Calculated properties

HgMg₂Te₃ (Imm2), temperature: 600, bands: hse06, carriers: electrons, doping: 19
functional: strained cells' levels (r²SCAN, without spin-orbit coupling)
electrons' deformation potential: 3.9 eV

Sr3Sc4O9 (R3)
functional: r²SCAN+rVV10
volume: 13.6 Å³/atom

Fe₂LaSr₂O₇ (I4/mmm)
functional: r²SCAN
density: 5.90 g/cm³
energy above competing phases: 7 meV/atom
cohesive energy: 5.69 eV/atom

Ba2NiO4 (I4/mmm)
functional: r²SCAN, with independent particles
film's extinction coefficient k at 193 nm: 0.64
film's refractive index n at 193 nm: 1.86
thickness for an optical density of 3 at 193 nm: 164 nm

Pd₂Dy₃Ge₃ (Cmcm)
functional: r²SCAN, with independent particles
film's extinction coefficient k at 365 nm: 2.07
film's refractive index n at 365 nm: 2.59

Sn₅Rh₃Y₂ (Cmc2₁)
functional: r²SCAN
shear modulus: 45 GPa
Young's modulus: 119 GPa

Sc₂CaS₄ (Pnma)
functional: r²SCAN+rVV10
volume: 20.5 Å³/atom
observed: volume = 20.63 Å³/atom (diffraction)

K3B5O8(OH)2 (Fdd2)
functional: r²SCANh
remark: without LO-TO splitting
highest zone-center phonon frequency: 2116 cm-1

RuAsTe (P21/c), (010) surface
functional: r²SCAN
surface energy: 1.12 J/m2

BiPbO₂Br (I4mm)
functional: HSE
calculated band gap: 2.63 eV
observed: BiPbO2Br (alloy, I4/mmm): band gap = 2.47 eV (optical absorption edge)

wurtzite ZnTe (P63mc)
functional: r²SCAN+rVV10
lattice thermal conductivity along a at 300 K by the Boltzmann equation in r2SCAN: 16.79 W/(m K)
lattice thermal conductivity along b at 300 K by the Boltzmann equation in r2SCAN: 16.79 W/(m K)
lattice thermal conductivity along c at 300 K by the Boltzmann equation in r2SCAN: 17.22 W/(m K)
free path beyond which half of the heat is carried at 300 K by the Boltzmann equation in r2SCAN: 320.6 nm
mean lattice thermal conductivity with one isotope of each element at 300 K by the Boltzmann equation in r2SCAN: 17.54 W/(m K)
share of the heat-carrying phonons' scattering that is by four-phonon collisions at 300 K by the Boltzmann equation in r2SCAN: 22.1 %
observed: ZnTe (F-43m): thermal conductivity = 0.18 W/(cm K) (300 K, lattice part); ZnTe (cubic, F-43m): thermal conductivity = 0.18 W/(cm K), or 18 W/(m K) (300 K)

SmRbSe₄ (P4/nbm)
functional: HSE
remark: 4f levels left out
calculated band gap: 1.30 eV

ScYS₂ (R3̄m)
functional: r²SCAN
volume: 19.4 Å³/atom

In₂AgPSe₂ (I4̄m2)
functional: HSE
complexity factor of the electrons in HSE06: 0.9
electron mass in HSE06, in the lightest direction: 0.09 mₑ
electron mass in HSE06, in the heaviest direction: 0.11 mₑ
least vertical distance from the electrons' band to the next, near its edge, in HSE06: 1.69 eV
assured complexity factor of the electrons in HSE06: 0.9
assured density-of-states mass of the electrons in HSE06: 0.09 mₑ

ordered Cd₀.₇₅Zn₀.₂₅Te (I4̄2m)
functional: r²SCAN+rVV10
shear modulus: 16 GPa
Young's modulus: 42 GPa

Ga₇Cu₂Ir (P4/mnc)
functional: r²SCAN
volume: 15.4 Å³/atom